Simulation summary

| Compound | Space group | experiment | Method | Volume [Å³/atom] |
|---|---|---|---|---|
| bismuth oxysulfide | Pnnm | - | LDA | 17.3 |
| Ta2Ti3VC3 | P3m1 | - | r2SCAN | 13.0 |
| ZrNi2Si2 | I4/mmm | volume 13.61 Å³/atom (diffraction) | PET-OMAD-S (machine-learned potential) | 13.4 |
| MgTaPt2 | P4/mmm | - | PBEsol | 15.6 |